Simulation summary

formula & symmetry & system & theory & remark & result & experiment \\
\hline
Pd3Se4 & No. 227 & - & HSE06 & - & incompressibility 97 GPa & - \\
AgCoNi2 & No. 44 & - & PET-OMat-S (machine-learned potential) & - & Hill-averaged shear modulus G_H 56.86 GPa; E_VRH 152.5 GPa; Poisson's ratio (Voigt–Reuss–Hill average) 0.341; polycrystalline P-wave velocity 5.012 km s⁻¹; S-wave velocity of the polycrystalline material 2.462 km s⁻¹; elastic-constant Debye temperature T_D 353.9 K & - \\
MgGeP2 & I-42d & +2% biaxial strain in the (001) plane & HSE06 & - & onset of the high-absorption region (α ≥ 10/μm) 3.003 eV; reflectivity at 589 nm 25.98 %; 589 nm refractive index 3.079; extinction coefficient k at 589 nm 0.000; 193 nm refractive index 2.152; extinction coefficient k at 193 nm 2.480 & - \\
CsI3 & No. 166 & - & PET-OMat-S (machine-learned potential) & - & mean atomic volume 77.0 Å3/atom & CsI3 (Pnma): volume = 47.45 Å³/atom (diffraction) \\
C6H6IP & No. 11 & - & LDA & doubtful: it includes the strain energy of another functional's geometry & ΔE_f 0.03 eV atom⁻¹ & - \\
Ga2HfNb2Zr & No. 107 & - & r2SCAN & - & density of electronic states g(E) within roughly 0.4 eV on either side of the Fermi level 0.737 states/eV per atom; relative energy E_rel (reference: P4/mmm ordering) -0.005 meV per atom & - \\
Br3Mn & No. 148 & spin-unpolarized & r²SCAN+rVV10 & - & cell length a 6.267 Å; cell length c 17.66 Å; ρ 4.887 g/cm³; mean distance to the closest neighbouring atom 2.414 Å & - \\
Al2CoPt2 & No. 139 & in the Ru2CoAl2 lattice & optB86b-vdW & - & density of electronic states g(E) within roughly 0.2 eV on either side of the Fermi level 0.925 states/eV per atom; spin polarisation near the Fermi level -69.64 %; largest on-site spin moment 1.529 μ_B & - \\
Mg2O4Pt & No. 65 & - & HSE06 & - & mean atomic volume 11.0 Å3/atom & - \\
O2S & No. 225 & - & LDA & - & mean atomic volume 9.5 Å3/atom & O2S (Aea2): volume = 18.45 Å³/atom (143 K, diffraction) \\
Cu2CaGeTe4 & I-42m & - & PBEsol & - & CBM effective mass 0.45 m0 & - \\
CN4Ta3Zr2 & No. 156 & - & SG4 & - & ΔE_f -1.11 eV atom⁻¹ & - \\
CuO8SiZn5 & No. 71 & - & PBEsol & - & reflectivity at 589 nm 12.39 %; 589 nm refractive index 2.040; extinction coefficient k at 589 nm 0.269; 193 nm refractive index 1.916; extinction coefficient k at 193 nm 0.747 & - \\
Bi2InGaC2O2 & P3m1 & on the lattice of Y2InGaC2O2 & SevenNet-0+D3(BJ) (machine-learned potential) & - & Hill-averaged shear modulus G_H 27.95 GPa; E_VRH 80.07 GPa; c11 232.4 GPa; c12 165.1 GPa; c13 180.5 GPa; c33 270.7 GPa & - \\
CuIn12Nb8Ni3 & No. 166 & - & PBEsol & - & density of electronic states g(E) within roughly 0.4 eV on either side of the Fermi level 0.557 states/eV per atom & - \\
Ca2LaIr & Cmcm & - & r²SCAN+SOC & - & theoretical bandgap 0.00 eV & - \\
Al5AsGaN5 & No. 1 & biaxially strained by -1.2% in the (001) plane & r²SCAN+D3(BJ)-ATM & - & theoretical bandgap 1.47 eV & - \\
BCo2 & No. 62 & - & r2SCAN & - & ρ 8.203 g/cm³; mean distance to the closest neighbouring atom 2.061 Å; cell length a 5.156 Å; b-axis lattice constant 3.298 Å; cell length c 6.128 Å; shortest Co nearest-neighbor distance 2.026 Å & BCo2 (I4/mcm): density = 8100 kg/m³ \\
C2FeO6Pb & No. 166 & - & PBEsol & - & mean atomic volume 11.6 Å3/atom & - \\
C8H18N2Te4 & C2/m & - & r²SCAN+D3(BJ) & - & theoretical bandgap 0.90 eV & - \\
EuMg5 & No. 191 & - & HSE06 & - & lowest q = 0 optical phonon frequency ν_opt (minus sign if imaginary) 55.78 cm^-1 & - \\
Sb3Se4 & No. 166 & -2.4% uniaxial strain parallel to [11-20] & r²SCAN+D3(BJ) & - & density of electronic states g(E) within roughly 0.2 eV on either side of the Fermi level 0.301 states/eV per atom; energy relative to the unstrained structure -2.783 meV per atom; σ (uniaxial, tension positive) 1.103 GPa & - \\
GaGeKO4 & No. 82 & I-4 atomic arrangement with 100% mixed pairs & MACE-MPA-0 (machine-learned potential) & - & mean atomic volume 17.0 Å3/atom & - \\
InTe & Fm-3m & +1.2% uniaxial strain along [111] & r2SCAN & - & mean atomic volume 30.4 Å3/atom & unstrained InTe (Fm-3m): volume = 29.22 Å³/atom (diffraction) \\
As3Ga6P2Sb & No. 8 & +1% uniaxial strain parallel to [001] & PBEsol & - & median energy of optical transitions 2.931 eV; energy relative to the unstrained structure 0.754 meV per atom; σ (uniaxial, tension positive) 1.125 GPa & - \\
Ir3Fe & P63/mmc & - & HSE06 & not the ground state & net magnetic moment μ 0.96 μ_B/atom & - \\
RhY3Zn2 & No. 123 & - & r2SCAN & - & mean atomic volume 21.7 Å3/atom & - \\
Al4InNSb4 & No. 82 & under an applied pressure of 1 GPa & HSEsol & - & CBM effective mass 0.11 m0 & - \\
Eu2H3Cl & P-3m1 & - & LDA & - & net magnetic moment μ 2.33 μ_B/atom & - \\
C2SiSn & No. 160 & - & rev-vdW-DF2 & - & ΔE_f 0.60 eV atom⁻¹ & - \\
Ga2PSb & No. 26 & - & r2SCAN & - & mean atomic volume 24.2 Å3/atom & - \\
Sc2Zn & No. 139 & - & PBEsol & - & density of electronic states g(E) within roughly 0.2 eV on either side of the Fermi level 1.420 states/eV per atom; mean Fermi velocity ⟨v_F⟩ 1.840 10⁵ m/s; Hill-averaged shear modulus G_H 41.45 GPa; E_VRH 103.8 GPa; c11 108.3 GPa; c12 45.05 GPa & - \\